Computed values

As measured, Ga2O3 (C2/m) has a cohesive energy of 4.94 eV per atom (heats of formation). As measured, Ga2O3 (α (corundum), R-3c) has a density of 6.4762 g/cm³ (297 K, X-ray density). r2SCAN predicts that Rh2O3(II)-type gallia has a density of 6.63 g/cm³, an energy above competing phases of 77 meV/atom and a cohesive energy of 4.85 eV/atom. r2SCAN gives a (10-12)-oriented surface of ScTaRe3Al in P6_3mc, #186 a surface energy of 2.83 J/m². r²SCAN+rVV10 gives Cs2AgScF6 in Fm-3m, #225 a mean electron effective mass of 0.61 electron masses. r2SCAN gives Nb2N3 in Immm a density of 6.28 g/cm³, an energy above competing phases of 28 meV/atom, a cohesive energy of 6.56 eV/atom and a states at Fermi level of 0.26 per eV per atom. r²SCAN+rVV10 predicts that Sr5LaSn4O14 in Cm, #8 has a shear modulus of 59 GPa and a Young's modulus of 155 GPa. r2SCAN gives LiHfRh4Ga2 in P4/mmm, #123 a formation energy of -0.85 eV per atom. r2SCAN gives the neutral point defect Va_O in WAs2O7 in P1, #1 a change of the net moment by a vacancy of 0.00 μB. r2SCAN gives W3Mo3Te8 in R3, #146 a volume of 26.6 Å³ per atom. r2SCAN gives LiCuIn2S4 in I-4, #82 a density of 4.06 g/cm³ and a cohesive energy of 3.63 eV/atom. r2SCAN predicts that trivanadium heptaoxide in Pmmn, #59 has a shear modulus of 39 GPa and a Young's modulus of 96 GPa. HSE06 predicts that gadolinium titanium niobate in P2_1/c, #14 has a volume of 13.1 Å³ per atom. r2SCAN predicts that a (10-14)-oriented surface of HfZrN2 in R-3m, #166 has an adsorption energy of H by r2SCAN of -0.46 eV, an adsorption energy of OH by r2SCAN of -1.83 eV and an adsorption energy of H less that of OH by r2SCAN of 1.37 eV. r2SCAN gives V3MoN5 in P6_3mc, #186 a net magnetic moment of 0.00 μB per atom. r2SCAN predicts that a (0 0 1)-oriented surface of Rb2Ba2HfNb2O10 in Cmcm, #63 has a surface energy of 0.17 J/m². r²SCAN+rVV10 predicts that GeSi8C9 in P6_3cm, #185 has a net magnetic moment of 0.00 μB per atom. r²SCAN+rVV10 gives LiIn9SnSe4S12 in Pmm2, #25 a shear modulus of 18 GPa and a Young's modulus of 49 GPa. vdW-DF-cx gives 1T-GeS2 in P-3m1 a barrier to sliding of 2.42 meV/Å² and a barrier to sliding, at the harder gap if there are two of 2.42 meV/Å². r2SCAN predicts that LaAu3O6 in P-3m1 has a density of 8.99 g/cm³, an energy above competing phases of 8 meV/atom and a cohesive energy of 4.25 eV/atom. r²SCAN+rVV10 predicts that a (0 0 1)-oriented surface of InGa2Te3 in C2/m, #12 has an ionization potential of 5.19 eV. r²SCAN+rVV10 gives NiWTe4 in P21/m a formation energy of -0.12 eV per atom. r²SCAN+rVV10 predicts that SrPd3O4 in Pm-3n, #223 has a density of 7.92 g/cm³, a cohesive energy of 4.69 eV/atom and a states at Fermi level of 0.134 per eV per atom. r²SCAN+rVV10 gives SrLa4O2N3 in R-3m, #166 a net magnetic moment of 0.00 μB per atom. r2SCAN predicts that the (111) surface of V2W in Fmmm has a work function of 4.26 eV. r²SCAN+rVV10 predicts that Cu3OCl in P2_13, #198 has a net magnetic moment of 0.00 μB per atom. r2SCAN gives MgHgS2 in R-3m a volume of 24.1 Å³ per atom. a hybrid's calculation of manganese's light (HSE06 ΔSCF on r²SCAN+U's structure, scaled to measurement) predicts that Mg3Si2O5(OH)4 in P31m has an energy of Mn²⁺'s emission of 1.54 eV. r²SCANh gives Ba2Sr2Ni8V7MoO32 in P1, #1 a band gap by r2SCANh of 1.42 eV and an excess of the least direct gap over the band gap by r2SCANh of 0.00 eV. HSEsol gives BiSn13PTe13 in R3, #146 a net magnetic moment of 0.00 μB per atom. HSE06 predicts that C53O in R3m has a volume of 5.6 Å³ per atom. HSE06 gives Ga2AlP3HCl in C2/m, #12 a theoretical least direct gap of 2.49 eV and a theoretical band gap with spin-orbit coupling of 2.30 eV. r2SCAN gives Zr2B2C in R-3m a formation energy of -1.00 eV per atom. HSE06 gives CsScTe2 in R-3m, #166 a theoretical least direct gap of 2.22 eV, a theoretical band gap with spin-orbit coupling of 1.29 eV, a density of 4.99 g/cm³ and an energy above competing phases of -13 meV/atom.